DFT results

Formula  Space group  Case  expt.  Method  Result
CaTl2Se2O8  R-3m  -  -  r2SCAN+rVV10  calculated minimum direct band gap 4.364 eV
C7H4NiO2S7  C2/c  -  -  DSH  calculated minimum direct band gap 1.192 eV
orthorhombic MgSiN2  Pna21  -0.8% uniaxial strain along [001]  MgSiN2 (Pna21): smallest direct gap = 6.35 eV (film, optical transmittance)  mBJ  calculated minimum direct band gap 5.983 eV
Y6WSe12  R-3  -  -  B3PW91  calculated minimum direct band gap 1.272 eV
InAl3SbAs3  P3m1  -  -  AM05  calculated minimum direct band gap 0.538 eV
GaAlBP3  Cm  -  -  DFT (LDA)  calculated minimum direct band gap 0.962 eV
Be2Hg3SSe4  R3m  -  -  DFT-r2SCAN  calculated minimum direct band gap 0.215 eV
C4H10Cl2N10Zn  C2/c  biaxial ε_∥ = +2.4%, (001) plane  -  HSE06+D3  calculated minimum direct band gap 5.735 eV; energy difference ΔE with respect to the unstrained lattice 0.791 meV per atom; average in-plane normal stress (+ tensile, − compressive) 0.517 GPa